DFT results

We ran r2SCAN+rVV10 on orthorhombic Pt$_5$Ge$_2$As$_3$ (Pnma) (spin-unpolarized) and found that its volume is 17.4 Å³/atom. We ran r2SCAN+U on triclinic NiIn$_3$O$_6$ (P-1) and found that its volume is 12.0 Å³/atom. When SrY2O4 (Pnma) is measured, the volume is 14.58 Å³/atom (diffraction). When orthorhombic strontium yttrate (Cmcm) (spin-unpolarized) is calculated with DFT-r2SCAN, the volume is 14.9 Å³/atom. We ran DFT-r2SCAN on Sr2Nb2O5 (Ibam) and found that its volume is 14.2 Å³/atom. When Hf4TaBC4 (I4/m) is calculated with DFT-r2SCAN, the volume is 12.4 Å³/atom. When tetragonal V$_7$Mn$_5$C$_4$ (P4/mmm) is calculated with DFT-PBEsol, the volume is 10.2 Å³/atom. Experiment gives AlV2O4 (Fd-3m) a volume of 9.82 Å³/atom (diffraction). When AlV2O4 (I41md) is calculated with r2SCAN+U, the volume is 10.1 Å³/atom. When trigonal MgGe$_2$Bi$_2$ (P3m1) is calculated with r2SCAN+rVV10, the volume is 27.7 Å³/atom. We ran r2SCAN+rVV10 on orthorhombic CrTeI (Pmmn) and found that its volume is 30.1 Å³/atom. When orthorhombic LaV$_3$SiBi (Amm2) is calculated with DFT-r2SCAN, the volume is 20.7 Å³/atom. When trigonal V$_2$Mo$_5$N$_8$ (P31m) is calculated with DFT-r2SCAN, the volume is 9.9 Å³/atom. We ran DFT-r2SCAN on rhombohedral Er$_2$Mn$_3$Co$_4$B$_6$ (R-3m) and found that its volume is 11.3 Å³/atom. We ran DFT-r2SCAN on TiTaMn4 (F-43m) and found that its volume is 13.6 Å³/atom. We ran r2SCAN+rVV10 on cubic Fr$_2$KSb (F-43m) and found that its volume is 45.8 Å³/atom. We ran HSE06+D3 on triclinic AgInO(AsO$_4$) (P-1) and found that its volume is 12.6 Å³/atom. We ran DFT-r2SCAN on hexagonal LiCoPd$_2$ (P-6m2) and found that its volume is 13.7 Å³/atom. We ran DFT-r2SCAN on rhombohedral dititanium carbide (R-3m) and found that its volume is 13.2 Å³/atom. We ran r2SCAN+U on monoclinic SrMn$_7$O$_8$ (P2$_1$) and found that its volume is 13.9 Å³/atom. We ran r2SCAN+rVV10 on ZnScInSe4 (P21/c) and found that its volume is 25.8 Å³/atom. We ran DFT-r2SCAN on monoclinic Cu$_5$MoO$_4$ (C2/c) and found that its volume is 15.7 Å³/atom. When triclinic WAl$_2$As$_4$ (P1) is calculated with r2SCAN+rVV10, the volume is 20.2 Å³/atom. When triclinic Sn$_2$Nb$_2$O$_5$ (P-1) is calculated with r2SCAN+rVV10, the volume is 16.3 Å³/atom. We ran DFT-HSE06 on monoclinic Mn$_3$Fe$_9$O$_{16}$ (P2) and found that its volume is 10.8 Å³/atom. We ran DFT-r2SCAN on hexagonal Mn$_4$CN (P-6m2) and found that its volume is 10.9 Å³/atom. We ran r2SCAN+rVV10 on monoclinic ZnBe$_2$Te$_3$ (C2) and found that its volume is 24.2 Å³/atom. When trigonal FeGaAlRhO$_6$ (P3m1) is calculated with r2SCAN+U, the volume is 10.2 Å³/atom. When tetragonal B$_2$O$_2$S (I4$_1$) is calculated with DFT-r2SCAN, the volume is 18.1 Å³/atom. We ran r2SCAN+U on BiCuMnGeO6 (Pnma) and found that its volume is 12.7 Å³/atom. Experimentally, YMnGe (Pnma) has a volume of 19.69 Å³/atom (diffraction). We ran DFT-r2SCAN on tetragonal YMnGe (P4/nmm) and found that its volume is 20.0 Å³/atom. We ran DFT-r2SCAN on tetragonal La$_3$B$_2$ (P4/mbm) (spin-unpolarized) and found that its volume is 24.3 Å³/atom. We ran r2SCAN+rVV10 on orthorhombic BaBiS$_2$F (Aem2) and found that its volume is 24.9 Å³/atom. When orthorhombic ZrNbSi$_2$ (Pbam) is calculated with DFT-r2SCAN, the volume is 17.3 Å³/atom.